MgPb$_2$SnS$_4$ (C2/m, monoclinic)
functional: r2SCAN
remark: without LO-TO splitting
highest Γ-point phonon frequency: 252 cm⁻¹

Hg2ZnSb2 (P3m1), +0.5% biaxial strain in the (0001) plane
functional: LDA
electronic DOS in a window of about ±0.2 eV centered on the Fermi energy: 0.438 states/eV per atom

C6H12CuN2O8 (P-1)
functional: r2SCAN
total magnetic moment per atom: 0.03 Bohr magnetons per atom

C$_8$H$_6$Se$_2$ (P2$_1$/c, monoclinic), at 2 GPa
functional: HSE06+D3
remark: doubtful: two programs disagree under rVV10
conduction-band effective mass: 1.71 m₀

Y$_5$NiSe$_4$ (I4/m, tetragonal)
functional: HSE06
average volume per atom: 23.6 Å³ per atom

ordered TaPdAl$_{0.5}$In$_{0.5}$ (P$\bar{4}$m2, tetragonal)
functional: MS1
remark: doubtful
harmonic average of the effective mass of holes over crystal directions: 0.164 m₀

MgPb3S3Se (R3m)
functional: AM05
remark: doubtful: the gap is so narrow that the bands may be inverted
harmonic average of the effective mass of holes over crystal directions: 0.189 m₀

Hf2FeIr2CoGa2 (P-4m2)
functional: PBEsol+DMFT
theoretical electronic band gap: 0.00 eV

EuPtAl$_2$ (R$\bar{3}$m, rhombohedral)
functional: MACE-MPA-0 (machine-learned potential)
average volume per atom: 22.0 Å³ per atom

PrMo2Si2C (P4/mmm)
functional: r2SCAN
lattice parameter a: 4.224 Å
lattice constant c: 5.445 Å
crystal density: 6.853 g/cc
mean nearest-neighbour distance: 2.318 Å
smallest first-neighbour distance of molybdenum: 2.112 Å
d$_{max}$ from Mo to its first coordination shell: 2.112 Å
experiment: a = 4.214, c = 5.409 Å (295 K, diffraction)

WTaSiGe3 (C2), on the lattice of WHfSiGe3
functional: PBEsol
electronic DOS in a window of about ±0.2 eV centered on the Fermi energy: 0.491 states/eV per atom

NbIr2 (C2/m)
functional: PBEsol
lowest zone-center optical phonon frequency (negative if imaginary): 82.94 cm⁻¹

Hf2Zr2NbS10 (P3m1), -0.5% biaxial strain in the (0001) plane
functional: MGGAC
theoretical electronic band gap: 0.00 eV

Cs$_3$K$_2$AgSb$_2$ (R$\bar{3}$m, rhombohedral), -1.2% biaxial strain in the (10-10) plane
functional: AM05
theoretical electronic band gap: 0.98 eV

Cr$_4$PtPd$_2$Ni$_3$ (P4mm, tetragonal)
functional: PBEsol
remark: not the ground state
electronic DOS in a window of about ±0.2 eV centered on the Fermi energy: 1.214 states/eV per atom
spin polarization near the Fermi level: 2.43 %
Voigt–Reuss–Hill shear modulus: 112.7 GPa
VRH-averaged elastic modulus E: 294.5 GPa
c$_{11}$: 479.3 GPa
c$_{12}$: 102.4 GPa

BeHg$_3$Se$_2$Te$_2$ (Pmm2, orthorhombic)
functional: SG4
remark: without LO-TO splitting
highest Γ-point phonon frequency: 427 cm⁻¹

ordered CsSrP$_{0.5}$As$_{0.5}$ (P4mm, tetragonal), -1.5% biaxial strain in the (001) plane
functional: HSE06
theoretical direct band gap: 1.954 eV
elastic strain energy: 2.356 meV per atom
mean biaxial stress (tension positive): -0.541 GPa

IrAlO$_4$ (I4$_1$md, tetragonal), at 2.5 GPa
functional: SevenNet-0 (machine-learned potential)
average volume per atom: 10.0 Å³ per atom

HfMo$_2$CrN$_4$ (P3m1, trigonal)
functional: PBEsol+DMFT
largest lasting magnetic moment of any d shell in the paramagnetic regime: 2.376 Bohr magnetons
largest instantaneous d-electron local moment: 2.739 Bohr magnetons

Zn$_2$RhAl$_3$ (R$\bar{3}$m, rhombohedral), at 10 GPa
functional: PBEsol
electronic DOS in a window of about ±0.2 eV centered on the Fermi energy: 0.277 states/eV per atom
Voigt–Reuss–Hill shear modulus: 63.87 GPa
VRH-averaged elastic modulus E: 167.9 GPa
c$_{11}$: 219.8 GPa
c$_{12}$: 79.36 GPa
c$_{13}$: 125.4 GPa

Li3TaS3Te (R3m)
functional: TASK
conduction-band effective mass: 1.98 m₀

LiVSe$_2$ (P$\bar{3}$m1, trigonal), at 4 GPa
functional: PBEsol+DMFT
theoretical electronic band gap: 0.00 eV

Rh$_2$CoGe (I4/mmm, tetragonal)
functional: r2SCAN
remark: doubtful: it relaxed to a cell whose proportions differ from the given one's by over 8%
enthalpy of formation: -0.30 eV/atom

ErLa$_2$O$_4$Cl (P4/mmm, tetragonal)
functional: PBEsol+SOC
remark: not the ground state
max. atomic spin moment m$_s$: 2.702 Bohr magnetons
maximum absolute local orbital moment: 3.254 Bohr magnetons

UCu$_2$Si$_2$ (P4/nmm, tetragonal), +1% biaxial strain in the (100) plane
functional: PBEsol
theoretical electronic band gap: 0.00 eV
experiment: unstrained UCu2Si2 (I4/mmm): band gap 0 eV (a metal, no gap)

Mg$_6$LaSc (P4/mmm, tetragonal)
functional: M06-SX
theoretical electronic band gap: 0.00 eV

Nb$_4$Ni$_3$Rh$_5$ (Pm, monoclinic)
functional: r2SCAN
electronic DOS in a window of about ±0.4 eV centered on the Fermi energy: 1.069 states/eV per atom

ordered Mg$_{0.5}$Hg$_{0.25}$Zn$_{0.25}$S (P3m1, trigonal)
functional: MACE-MPA-0 (machine-learned potential)
B$_0$: 56 GPa

CrTa$_4$NbSi$_6$ (P2/m, monoclinic)
functional: PET-OMat-S (machine-learned potential)
Voigt–Reuss–Hill shear modulus: 36.08 GPa
VRH-averaged elastic modulus E: 99.10 GPa
ν (Hill average): 0.373
polycrystalline longitudinal elastic wave velocity v$_l$: 4.542 km s⁻¹
S-wave velocity of the polycrystalline material: 2.042 km s⁻¹
Debye temperature from elastic constants: 268.9 K

anatase titanium dioxide, -1.5% uniaxial strain along [100], other dimensions held
functional: r2SCAN
optical absorption threshold at 10 per micron: 3.450 eV
589 nm refractive index: 2.622
589 nm extinction coefficient: 0.000
193 nm refractive index: 1.886
experiment: unstrained TiO2 (anatase, I41/amd): refractive index 2.52

AgZnTe$_2$ (Aem2, orthorhombic)
functional: PET-OMAD-S (machine-learned potential)
Voigt–Reuss–Hill shear modulus: 7.70 GPa
VRH-averaged elastic modulus E: 21.98 GPa
frequency of the highest optical mode at Γ in the computed cell: 183.6 cm⁻¹
energy relative to the ordered I$\bar{4}$2d structure: -1.498 meV per atom
ν (Hill average): 0.427
polycrystalline longitudinal elastic wave velocity v$_l$: 3.130 km s⁻¹

CaBiAsO$_6$ (P312, trigonal)
functional: HSE06
average volume per atom: 13.1 Å³ per atom